DFT results

Formula & Space group & System & Theory & Remark & Result & lab value \\
\hline
delta-Pd2Al3 & P-3m1, No. 164 & - & r²SCAN & - & lattice parameter a 4.218 Å; unit-cell parameter c 5.158 Å; theoretical density 6.137 g/cm3; mean distance to the closest neighbouring atom 2.531 Å; shortest interatomic distance 2.522 Å & a = 4.219, c = 5.161 Å (D5_13), density 6.132 g/cm³ (X-ray) \\
Tl2Au4S3 & Pmmn & - & HSE06 & - & lattice parameter a 7.615 Å; b 12.56 Å; unit-cell parameter c 4.849 Å & a = 7.507, b = 11.918, c = 4.688 Å (diffraction, on the paper's own axes) \\
monoclinic In6P5As & Pm, No. 6 & Si atom occupying a P lattice site (site 2 of 5), 1 in 10 & r²SCAN & - & lattice parameter a 7.276 Å; b 4.195 Å; unit-cell parameter c 10.36 Å; average nearest-neighbor distance at the 4-coordinate dopant site 2.571 Å; lattice volume change on a per-atom basis 0.608 % & - \\
MgScGaS4 & Imma & O substituting for S (next to 1 Ga, 1 Mg and 2 Sc), 1 in 16 & HSE06 & - & lattice parameter a 7.185 Å; b 7.307 Å; unit-cell parameter c 10.41 Å; average nearest-neighbor distance at the 4-coordinate dopant site 2.283 Å; lattice volume change on a per-atom basis -3.044 % & - \\
monoclinic HfSTe & P21/m, No. 11 & - & r²SCAN+D3(BJ) & - & lattice parameter a 6.543 Å; b 3.803 Å; unit-cell parameter c 6.683 Å; theoretical density 6.784 g/cm3; mean distance to the closest neighbouring atom 2.643 Å; β angle of the conventional unit cell 95.39 ° & - \\
Sc6Cu5Zn & Cmmm & - & r²SCAN & - & lattice parameter a 4.589 Å; b 13.78 Å; unit-cell parameter c 6.529 Å & - \\
orthorhombic NiSi & Pmmn, No. 59 & Al atom occupying a Ni lattice site, 1 in 16 & r²SCAN & doubtful: the k-mesh, or the interpolation on it, may be too coarse & lattice parameter a 2.950 Å; b 3.326 Å & - \\
PbFCl-type CaHCl & P4/nmm & Se substituting for Cl, 1 in 16 & HSE06 & - & lattice parameter a 3.811 Å; unit-cell parameter c 7.090 Å; average nearest-neighbor distance at the 9-coordinate dopant site 3.000 Å; lattice volume change on a per-atom basis 1.108 % & - \\
HP-Bi2O3 & - & Sb atom occupying a Bi lattice site (3-fold site), 1 in 16 & r²SCAN & - & lattice parameter a 7.801 Å; unit-cell parameter c 6.070 Å; average nearest-neighbor distance at the 3-coordinate dopant site 1.995 Å; lattice volume change on a per-atom basis -0.307 % & - \\
monoclinic La3Cu2Zn7 & C2/m, No. 12 & Au atom occupying a Cu lattice site, 1 in 6 & PBEsol & - & lattice parameter a 9.378 Å; b 5.416 Å; unit-cell parameter c 9.254 Å; average nearest-neighbor distance at the 6-coordinate dopant site 2.645 Å; lattice volume change on a per-atom basis 1.106 % & - \\
Hf3Ir5B2 & P4/mbm & Co substituting for Ir (4-fold site), 1 in 20 & r²SCAN & - & lattice parameter a 9.214 Å; unit-cell parameter c 3.361 Å; average nearest-neighbor distance at the 4-coordinate dopant site 2.221 Å; lattice volume change on a per-atom basis -0.878 % & - \\
tetragonal Cs3PtH5 & P4/mbm, No. 127 & - & HSE06 & - & lattice parameter a 8.228 Å; unit-cell parameter c 6.266 Å & - \\
rhombohedral ordered Cd0.5Hg0.5S & R3m, No. 160 & Zn atom occupying a Hg lattice site, 1 in 7 & r²SCAN & - & lattice parameter a 4.154 Å; unit-cell parameter c 20.30 Å; average nearest-neighbor distance at the 4-coordinate dopant site 2.354 Å; lattice volume change on a per-atom basis -2.088 % & - \\
orthorhombic NbPt2 & Immm, No. 71 & - & r²SCAN & - & lattice parameter a 2.806 Å; b 3.971 Å; unit-cell parameter c 8.519 Å & a = 2.801, b = 3.951, c = 8.459 Å (diffraction, on the paper's own axes) \\
cubic MoAl12 & Im-3, No. 204 & Ni atom occupying an Al lattice site, 4.17% Ni & r²SCAN & - & lattice parameter a 7.496 Å; average nearest-neighbor distance at the 11-coordinate dopant site 2.732 Å; lattice volume change on a per-atom basis -1.575 % & - \\
Pt7Cu5 & C2 & Au substituting for Pt (site 3 of 5), 1 in 21 & r²SCAN & - & lattice parameter a 8.934 Å; b 8.137 Å; unit-cell parameter c 4.670 Å; average nearest-neighbor distance at the 12-coordinate dopant site 2.757 Å; lattice volume change on a per-atom basis 0.435 % & - \\
tetragonal In3Al2AsSb4 & I-4m2, No. 119 & S atom occupying an As lattice site, 1 in 5 & r²SCAN & - & lattice parameter a 4.467 Å; unit-cell parameter c 31.38 Å; average nearest-neighbor distance at the 4-coordinate dopant site 2.580 Å; lattice volume change on a per-atom basis 0.155 % & - \\
B27-TiB & - & Se atom occupying a B lattice site, 1 in 16 & r²SCAN & - & lattice parameter a 6.159 Å; b 3.079 Å; unit-cell parameter c 4.590 Å; average nearest-neighbor distance at the 2-coordinate dopant site 2.159 Å; lattice volume change on a per-atom basis 2.694 % & - \\
Mg2YPd4Zn & R-3m & - & r²SCAN & - & lattice parameter a 4.521 Å; unit-cell parameter c 22.89 Å & - \\
orthorhombic RuB2 & Pmmn, No. 59 & C atom occupying a B lattice site, 1 in 16 & r²SCAN & - & lattice parameter a 2.864 Å; b 4.626 Å; unit-cell parameter c 4.051 Å; average nearest-neighbor distance at the 3-coordinate dopant site 1.643 Å; lattice volume change on a per-atom basis -0.213 % & - \\
A15 Mo3Pt & Pm-3n & Ir substituting for Pt, 25% Ir & r²SCAN & - & lattice parameter a 4.981 Å; average nearest-neighbor distance at the 12-coordinate dopant site 2.777 Å; lattice volume change on a per-atom basis -0.183 % & - \\
orthorhombic RhPt2ZnO6 & Cmmm, No. 65 & Cu atom occupying a Pt lattice site, 1 in 6 & r²SCAN & - & lattice parameter a 7.102 Å; b 10.01 Å; unit-cell parameter c 3.103 Å; average nearest-neighbor distance at the 6-coordinate dopant site 2.007 Å; lattice volume change on a per-atom basis -0.674 % & - \\
CuNiO2 & P63/mmc & - & r²SCAN & - & lattice parameter a 2.915 Å; unit-cell parameter c 11.24 Å & - \\
hexagonal BaPd2Al3 & P6/mmm, No. 191 & Cu atom occupying a Pd lattice site, 1 in 12 & r²SCAN & - & lattice parameter a 5.776 Å; unit-cell parameter c 4.153 Å; average nearest-neighbor distance at the 6-coordinate dopant site 2.650 Å; lattice volume change on a per-atom basis -0.322 % & - \\
In2PSb & P3m1 & S substituting for P, 1 in 9 & r²SCAN & - & lattice parameter a 4.425 Å; unit-cell parameter c 7.218 Å; average nearest-neighbor distance at the 4-coordinate dopant site 2.717 Å; lattice volume change on a per-atom basis 0.983 % & - \\
trigonal Sr3Cu2Zn2As4 & P-3m1, No. 164 & Hg atom occupying a Cu lattice site, 1 in 6 & r²SCAN & - & lattice parameter a 4.266 Å; unit-cell parameter c 15.94 Å; average nearest-neighbor distance at the 3-coordinate dopant site 2.653 Å; lattice volume change on a per-atom basis 2.240 % & - \\
tetragonal HgBa2CuO4 & P4/mmm, No. 123 & - & r²SCAN & - & lattice parameter a 3.887 Å; unit-cell parameter c 9.658 Å & a = 3.878, c = 9.507 Å \\
CrB-type ScSi & - & Au atom occupying a Sc lattice site, 1 in 14 & r²SCAN & - & lattice parameter a 3.990 Å; b 9.901 Å; unit-cell parameter c 3.648 Å; average nearest-neighbor distance at the 7-coordinate dopant site 2.893 Å; lattice volume change on a per-atom basis -0.382 % & - \\
monoclinic Ca6Mg5Al & C2/m, No. 12 & - & r²SCAN & - & lattice parameter a 9.629 Å; b 16.61 Å; unit-cell parameter c 5.532 Å & - \\
Sn3Ge2Si7 & P3m1 & Ga substituting for Sn (site 3 of 3), 1 in 9 & r²SCAN & - & lattice parameter a 4.045 Å; unit-cell parameter c 20.01 Å; average nearest-neighbor distance at the 4-coordinate dopant site 2.401 Å; lattice volume change on a per-atom basis -1.463 % & - \\
tetragonal ZrPt7Ge2 & I4/mmm, No. 139 & - & r²SCAN & - & lattice parameter a 4.028 Å; unit-cell parameter c 20.28 Å; theoretical density 16.17 g/cm3; mean distance to the closest neighbouring atom 2.592 Å; shortest interatomic distance 2.529 Å & - \\
cubic SrPdP & P213, No. 198 & Ag atom occupying a Pd lattice site, 1 in 8 & r²SCAN & - & lattice parameter a 6.453 Å; average nearest-neighbor distance at the 3-coordinate dopant site 2.456 Å; lattice volume change on a per-atom basis 1.296 % & - \\